Computed values

Compound, Space group, Case, measured, Theory, Remark, Computed VBM–CBM gap [eV]
MgSnI4Br2, -, sheet, -, HSE06, -, 2.09
ZrSSe, P3m1, "sheet, 2 layers", "bulk ZrSSe (alloy, P-3m1): band gap 1.32 eV (optical absorption)", HSE06@PBE, "doubtful: differences from other cells or methods may come from unequal k-meshes, smearings or other settings", 1.38
intermetallic LuZrPt2Au2, "Cm, no. 8", -, -, PBE, -, 0.00
rocksalt YN, "Fm-3m, no. 225", "(001)-oriented surface, 12.1 Å slab", bulk YN (Fm-3m): band gap 1.5 eV, HSE06@PBE, -, 1.36
CdZn4S5 (cadmium zinc sulfide), "R3m, no. 160", "(11-20)-oriented surface, 7.7 Å slab", "CdZn4S5 (alloy, F-43m): band gap 3.25 eV (film, 190 nm, optical absorption)", RPBE, -, 2.51
chalcopyrite AgAlTe2, -, -, band gap 2.2 eV (chalcopyrite), PBE0, -, 2.63
CsRbSe (cesium rubidium selenide), "P4/nmm, no. 129", "(100)-oriented surface, 8.6 Å slab", -, HSE06@PBE, -, 2.25
BiPbP12 (bismuth lead phosphide), "P-1, no. 2", -, -, PBEsol, -, 0.00
TaNbP2 (tantalum niobium phosphide), "Imm2, no. 44", "(100)-oriented surface, 6.7 Å slab", -, PBEsol, -, 0.00
Ag2P2Te3S3, "Cm, no. 8", -, -, HSE06@PBE, -, 1.47
SrBiO2I, "Cmcm, no. 63", -, -, HSEsol, -, 3.78
HfTe2, P-3m1, "sheet, 2 layers", -, PBEsol, -, 0.00
AlBP2, "P-4m2, no. 115", -, -, HSE06, "doubtful: the pseudopotential, basis or grid may have caused an error", 1.53
CrSiTe3, -, sheet, -, HSE06, -, 1.11
Sc4InN5 (scandium indium nitride), "C2/m, no. 12", "(100)-oriented surface, 9.2 Å slab", -, PBE, -, 0.00
Zr2Sn2S5Se3, Pm, "sheet, 1 layer", -, LDA, -, 0.00
β-Ga2Se3, "Cc, no. 9", "(010)-oriented surface, 12.0 Å slab", "bulk Ga2Se3 (β, Cc): band gap 1.96 eV (300 K, indirect, electroabsorption)", r2SCAN+D3(BJ), -, 1.64
intermetallic FeCoNi, "P3m1, no. 156", -, -, r2SCAN, -, 0.00
OsSe2 (osmium selenide), "Pa-3, no. 205", "(001)-oriented surface, 11.9 Å slab", -, PBEsol, doubtful: the gap is so narrow that the bands may be crossed or inverted, 0.13
C, Fd-3m, "(110) surface, 5.0 Å film, hydrogen-capped", "C (diamond, Fd-3m): band gap 5.47 eV (undoped)", r2SCAN, -, 2.79
Nb4CrN5, I4/mmm, "(110) surface, 8.6 Å film", -, PBEsol, not the ground state, 0.00
HfZr2N3 (hafnium zirconium nitride), "Immm, no. 71", "(001)-oriented surface, 14.6 Å slab", -, PBE, -, 0.00
Ta2O5 (tantalum oxide), "Pmmn, no. 59", -, Ta2O5 (phase not stated): band gap 3.85 eV (crystalline), r2SCAN, -, 2.87
intermetallic VW3, "Cmmm, no. 65", "(010)-oriented surface, 4.4 Å slab", -, r2SCAN, -, 0.00
CaAlAs (calcium aluminum arsenide), "P3m1, no. 156", "(11-20)-oriented surface, 9.9 Å slab", -, r2SCAN, -, 0.38
CaSnF2I2, "P4mm, no. 99", "sheet, 2L", -, HSE06@PBE, -, 2.62
Bi3SbTe6, Cm, -, -, HSE06@PBE, -, 0.43
CdTeMoO6, P-421m, "sheet, 2 layers", "bulk CdTeMoO6 (tetragonal, P-421m): band gap 3.59 eV", HSE06@PBE, -, 4.53
In2GaP3, I-4m2, "(100) surface, 6.1 Å film", -, PBEsol, -, 0.34
CsSbF6, R-3, "(11-20) surface, 4.1 Å film", -, HSE06@PBE, -, 7.73
Ge4SSeTe2, P21/m, -, -, rev-vdW-DF2, -, 0.38
K2Au2GeSe4, Fddd, "(001) surface, 11.8 Å film", -, r2SCAN, -, 1.86